[r2SCAN meta-GGA] Pr23Ru7Tl4 (P63mc, No. 186): E_f = -0.28 eV per atom
[r2SCAN meta-GGA] Rb2BiSbF8 (P21): elastic shear modulus = 15 GPa, tensile modulus = 39 GPa
[r2SCAN meta-GGA] Y5Ge2O12 (C2/m, No. 12): crystal density = 5.38 g cm⁻³, energy relative to the most stable decomposition products = 36 meV per atom, energy of cohesion = 6.44 eV per atom, DOS(EF) = 0.44 per eV per atom
[r²SCAN+rVV10] Cu2HgZn2 (I4/mmm, No. 139): incompressibility = 122 GPa
[DFT (PBEsol)] Li2PdO2 (Immm, No. 71): cell volume per atom = 10.2 Å3/atom; vs measured: volume 10.41 Å³/atom (diffraction)
[HSE06 hybrid DFT] NaLuMg6S8 (Immm, No. 71): theoretical bandgap = 3.50 eV
[HSE06 hybrid DFT] Ga4GeS4 (I-4, No. 82): theoretical smallest valence-to-conduction band separation at the same k-point = 2.85 eV
[HSE06 hybrid DFT] GaAlO3 (R3c, No. 161): theoretical smallest valence-to-conduction band separation at the same k-point = 5.97 eV, theoretical band-gap energy (incl. SOC) = 5.88 eV; vs measured: GaAlO3 (alloy, R-3c): band gap 6.45 eV (film, XPS energy-loss onset)
[r2SCAN meta-GGA] Ba4PbBi2SnO12 (R-3, No. 148): cell volume per atom = 15.8 Å3/atom
[AMSET without the carriers' screening of phonons (r²SCAN's bands fitted to HSE06's, without spin-orbit coupling)] Rb2LiSb (P63/mmc, No. 194), temperature: 600, bands: hse06, carriers: holes, doping: 19: μp at 600 K from AMSET = 3 cm²/(V s), AMSET hole mobility along the second-best axis at 600 K = 4 cm²/(V s), polar optical phonon (POP) fraction of intrinsic hole scattering at 600 K = 95 %, hole POP scattering rate at 600 K (undoped crystal) = 388.3 per ps, μp from AMSET at 600 K and 10¹⁹ holes/cm³ = 3 cm²/(V s), AMSET electrical conductivity at 600 K for a hole concentration of 10¹⁹ cm⁻³ = 4 S/cm
[DFT (PBEsol)] Zr2MoN2 (I4/mmm, No. 139): cell volume per atom = 12.8 Å3/atom
[r²SCAN+rVV10] CsFeAlH6(10-12) surface (P312, No. 149), without spin polarization (remark: may be polar): surface energy per unit area = 0.57 J/m^2
[r²SCAN+rVV10] melonite (nickel ditelluride): E_f = -0.24 eV per atom; vs measured: formation enthalpy -21 kcal/mol (298 K)
[r2SCAN meta-GGA] Sr21Nd6O26 (I4/mmm, No. 139): reflectance difference between polarizations at 555 nm = 17 points
[r²SCAN+rVV10] Tl2SnSiTe4 (P21/c): cell volume per atom = 34.2 Å3/atom
[r2SCAN meta-GGA] ordered Cd0.25Zn0.75MnS2 (P-4, No. 81): crystal density = 3.85 g cm⁻³, energy relative to the most stable decomposition products = 13 meV per atom, energy of cohesion = 3.64 eV per atom